Simulation summary

formula & space group & system & functional & remark & atomic volume [Å3/atom] & experiment \\
\hline
L12 Pt3Mn & Pm-3m & spins ferromagnetic & r2SCAN meta-GGA & - & 15 & Pt3Mn (Pm-3m): volume 14.80 Å³/atom (diffraction) \\
trigonal WSSe & P$\bar{3}$m1 & under biaxial strain of +1.5% in the (0001) plane & GFN1-xTB (tight binding) & - & 18 & - \\
Mg3CdZn2O6 & P3m1 & - & r2SCAN meta-GGA & - & 13 & - \\
YCr6Ge6 & P6/mmm & - & PET-OMAD-S (machine-learned potential) & - & 14 & - \\
orthorhombic CoGe$_{2}$ & Cmce & - & DFT-LDA & - & 14 & - \\
cubic perovskite KNiF3 & Pm-3m & -3% biaxial strain in the (001) plane & SevenNet-l3i5 (machine-learned potential) & - & 13 & - \\
cubic perovskite CsCaCl$_{3}$ & - & under biaxial strain of +3% in the (110) plane & DFT (PBE) & - & 34 & - \\
tetragonal Ta$_{3}$Ga$_{2}$ & P4/mbm & - & rSCAN & - & 17 & - \\
hexagonal MoReS$_{4}$ & P$\bar{6}$m2 & - & PBE+D3(BJ) & - & 17 & - \\
Co3PtSi4 & R3 & +2% uniaxial strain along [0001] & PET-OMat-S (machine-learned potential) & - & 12 & - \\
NaLiMg2Pd2H6 & P-3m1 & - & PBE+SOC & - & 12 & - \\
trigonal TiMoN$_{2}$ & P$\bar{3}$m1 & - & DFT (PBEsol) & - & 10 & - \\
cubic LuGa$_{3}$ & Pm$\bar{3}$m & - & r2SCAN meta-GGA & - & 18 & volume 18.11 Å³/atom (diffraction) \\
B1 CrN & - & - & DFT (PBEsol) & not the ground state; doubtful & 8 & volume 8.92 Å³/atom (diffraction) \\
Sn2Mo2S3Te5 & Pm & - & PBE+D3(BJ) & - & 25 & - \\
IrCu3 & Cmmm & at 4 GPa & MACE-MPA-0 (machine-learned potential) & - & 13 & - \\